[HSE06+D3(BJ)] bismuth selenide iodide (space group P2₁/m, monoclinic), substitutional bromine on the iodine site (BrI), 1 in 8: calculated widest gap near the Fermi level = 1.893 eV, calculated gap between filled and empty levels = 1.893 eV; vs observed: undoped BiSeI (SbSI type, Pnma): band gap = 1.32 eV
[PBE0@PBE] As4 Si3 (space group P4̄3m, cubic), substitutional phosphorus on the arsenic site (PAs), 1 in 16: calculated widest gap near the Fermi level = 1.512 eV, calculated gap between filled and empty levels = 1.512 eV
[hybrid DFT (HSE06)] Ge1 N2 Sn1 (space group Ima2, orthorhombic): calculated widest gap near the Fermi level = 1.222 eV, calculated gap between filled and empty levels = 1.222 eV
[B1WC] Ga1 In3 Se4 (space group P1, triclinic), neutral indium-on-gallium antisite defect (InGa) (site 1 of 2), 32-atom cell: calculated widest gap near the Fermi level = 1.285 eV, calculated gap between filled and empty levels = 1.285 eV
[hybrid DFT (HSE06)] cubic Ca2Sn (space group Fm-3m), As substituting for Sn, 1 in 8 (remark: doubtful: the k-mesh, or the interpolation on it, may be too coarse): calculated widest gap near the Fermi level = 0.853 eV, net spin moment of the cell = 0.250 μB, largest spin moment on one atom = 0.009 μB; vs observed: undoped Ca2Sn (Pnma): band gap = 0.9 eV (298 K)
[hybrid DFT (HSE06)] Ca1 Ge1 Te2 (space group Pm, monoclinic), substitutional boron on the germanium site (BGe), 1 in 8: calculated widest gap near the Fermi level = 0.600 eV, calculated gap between filled and empty levels = 0.464 eV, net spin moment of the cell = 1 μB, largest spin moment on one atom = 0.396 μB
[GW (G0W0@r²SCAN)] Cd1 Se4 Te2 Zn5 (space group Cm, monoclinic), substitutional mercury on the zinc site (HgZn) (site 5 of 5), 1 in 15: calculated widest gap near the Fermi level = 1.511 eV, calculated gap between filled and empty levels = 1.511 eV
[MVS] As1 Cd1 Ga1 S1 (space group R3m, rhombohedral), substitutional bromine on the sulfur site (BrS), 1 in 13: calculated widest gap near the Fermi level = 1.868 eV, calculated gap between filled and empty levels = 0.000 eV
[HISS] Mg3 Se2 Te1 (space group Cc, monoclinic): calculated widest gap near the Fermi level = 3.615 eV, calculated gap between filled and empty levels = 3.615 eV
[hybrid DFT (HSE06)] Cd3 Se7 Zn4 (space group R3, rhombohedral): calculated widest gap near the Fermi level = 1.891 eV, calculated gap between filled and empty levels = 1.891 eV
[HISS] In2 P1 Sb1 (space group Pm, monoclinic): calculated widest gap near the Fermi level = 0.585 eV, calculated gap between filled and empty levels = 0.585 eV
[LDA (VWN)] mercury(II) telluride (space group P3₂21, trigonal): calculated widest gap near the Fermi level = 0.700 eV, calculated gap between filled and empty levels = 0.700 eV; vs observed: HgTe (zincblende, F-43m): band gap = 0.0 eV (298 K, zero-gap, direct)
[DFT (LDA)] Ge1 Si11 (space group R3, rhombohedral): calculated widest gap near the Fermi level = 0.318 eV, calculated gap between filled and empty levels = 0.318 eV
[hybrid DFT (HSE06)] ilmenite-type LiNbO3 (space group R-3), V substituting for Nb, 1 in 8: calculated widest gap near the Fermi level = 4.829 eV, calculated gap between filled and empty levels = 4.829 eV; vs observed: undoped LiNbO3 (R3c): optical gap = 3.78 eV (single crystal, indirect, non-reduced crystal, optical absorption)
[DD-RSH-CAM+SOC] tetragonal rutile tin(IV) oxide: calculated widest gap near the Fermi level = 4.403 eV, calculated gap between filled and empty levels = 4.403 eV; vs observed: band gap = 3.6 eV (n-type)
[r²SCAN+D3(BJ)] Ga1 In7 Se5 Te3 (space group P3m1, trigonal), neutral vacant selenium site (VSe) (site 3 of 5), 48-atom cell: calculated widest gap near the Fermi level = 0.487 eV, calculated gap between filled and empty levels = 0.487 eV
[N12-SX] PbGaBO4 (space group Pnma): calculated widest gap near the Fermi level = 4.461 eV, calculated gap between filled and empty levels = 4.461 eV
[RS-DDH] disodium calcium diphosphate (space group P1̄, triclinic), substitutional antimony on the phosphorus site (SbP) (site 2 of 2), 1 in 8: calculated widest gap near the Fermi level = 7.910 eV, calculated gap between filled and empty levels = 7.910 eV
[HSE06+D3(BJ)] HfSnPtSe6 (space group Cm): calculated widest gap near the Fermi level = 1.409 eV, calculated gap between filled and empty levels = 1.409 eV
[hybrid DFT (HSE06)] Ti3GeO8 (space group P2), neutral Ge-on-Ti antisite (site 1 of 3), 24-atom cell: calculated widest gap near the Fermi level = 3.928 eV, calculated gap between filled and empty levels = 3.928 eV
[HISS] Cd1 Cl2 O2 Pb1 Sr1 (space group Cm, monoclinic), substitutional bromine on the chlorine site (BrCl) (next to 2 Cd and 2 Sr), 1 in 8: calculated widest gap near the Fermi level = 4.467 eV, calculated gap between filled and empty levels = 4.467 eV
[DFT (PBEsol)] Pb8 S4 Se3 Te1 (space group P1̄, triclinic): calculated widest gap near the Fermi level = 0.237 eV, calculated gap between filled and empty levels = 0.237 eV
[PBEsol+D3(BJ)] Cd2 S1 Te5 Zn4 (space group P1, triclinic), neutral vacant cadmium site (VCd) (next to 1 S and 3 Te), 24-atom cell: calculated widest gap near the Fermi level = 1.210 eV, calculated gap between filled and empty levels = 0.000 eV
[M11] As1 O6 Sr2 Y1 (space group R3̄, rhombohedral), neutral interstitial lithium (Liᵢ), 30-atom cell (remark: doubtful: the run may have ended in a false, metastable or unconverged electronic or spin state): calculated widest gap near the Fermi level = 4.893 eV, calculated gap between filled and empty levels = 0.000 eV, net spin moment of the cell = 0.500 μB, largest spin moment on one atom = 0.132 μB
[DSH] Br9 Nb2 S4 Tl5 (space group C2/m, monoclinic), substitutional indium on the thallium site (InTl) (6-fold site), 1 in 10: calculated widest gap near the Fermi level = 3.432 eV, calculated gap between filled and empty levels = 3.432 eV
[r²SCAN50] chalcopyrite silver indium disulfide, substitutional titanium on the indium site (TiIn), 1 in 10 (remark: doubtful): calculated widest gap near the Fermi level = 4.315 eV; vs observed: undoped AgInS2 (chalcopyrite, I-42d): band gap = 1.87 eV (direct)
[DFT (PBEsol)] ilmenite zinc tin trioxide, substitutional rhodium on the zinc site (RhZn), 1 in 8 (remark: doubtful: a missing or small moment may come from starting with too little spin, or none): calculated widest gap near the Fermi level = 0.959 eV, calculated gap between filled and empty levels = 0.000 eV; vs observed: undoped ZnSnO3 (R-3): band gap = 3.7 eV (powder, optical absorption)
[HISS+SOC] Cd4 S3 Se1 (space group Pm, monoclinic): calculated widest gap near the Fermi level = 2.281 eV, calculated gap between filled and empty levels = 2.281 eV
[RS-DDH] Br1 Cl3 Cs4 (space group Pm3̄m, cubic): calculated widest gap near the Fermi level = 7.685 eV, calculated gap between filled and empty levels = 7.685 eV
[HSE06+D3(BJ)] InClBr2 (space group C2), neutral Cl-on-Br antisite (site 1 of 2), 32-atom cell: calculated widest gap near the Fermi level = 3.904 eV, calculated gap between filled and empty levels = 3.904 eV
[hybrid DFT (HSE06)] Ag1 Al2 Li1 Se4 (space group I4̄, tetragonal), neutral silver-on-aluminum antisite defect (AgAl) (site 1 of 2), 32-atom cell: calculated widest gap near the Fermi level = 2.379 eV, calculated gap between filled and empty levels = 0.000 eV, net spin moment of the cell = 2 μB, largest spin moment on one atom = 0.231 μB
[r²SCAN+D3(BJ)] As3 S6 Sc1 (space group P2₁/m, monoclinic), substitutional silicon on the arsenic site (SiAs) (site 3 of 3), 1 in 12: calculated widest gap near the Fermi level = 0.531 eV, calculated gap between filled and empty levels = 0.250 eV